formula  symmetry  system  measured  functional  volume [Å³ per atom]
selenium disulphide (SeS₂)  C2, #5  33% unlike-species pairs, C2 ordering  -  DFT (LDA)  21
LiScN₂Cl₂  P2₁/c, #14  -  -  DFT (PBEsol)  19
PdNi  R-3m, #166  ε_biax = +1% in the (0001) plane  -  MACE-MPA-0 (machine-learned potential)  14
L10 NiCu  P4/mmm  -  -  DFT (PBEsol)  11
Hf₂TiN₂  R3m, #160  -  -  SevenNet-0 (machine-learned potential)  13
Ta₂Ru₂IrCo₃  C2/m, #12  ε_biax = -1.5% in the (001) plane  -  PET-MAD-S 1.6 (machine-learned potential)  13
AlN  Fm-3m  +2% biaxial strain in the (111) plane  unstrained AlN (P63mc): volume 10.43 Å³/atom (diffraction)  MACE-MPA-0 (machine-learned potential)  9
zirconium tin carbide MAX phase  P6₃/mmc, #194  -  -  DFT (r2SCAN)  18
BiSbSeTe2  C2/m  +1.6% biaxial strain in the (100) plane  -  PET-OMAD-S+D3(BJ) (machine-learned potential)  29
double perovskite Ba₂AgO₆I  -  under 12 GPa  -  MACE-MPA-0 (machine-learned potential)  14
CsCl-type ScCd  -  -  -  SevenNet-0 (machine-learned potential)  22
TmFe₁₂B₆  R-3m, #166  -  -  DFT (PBE)  10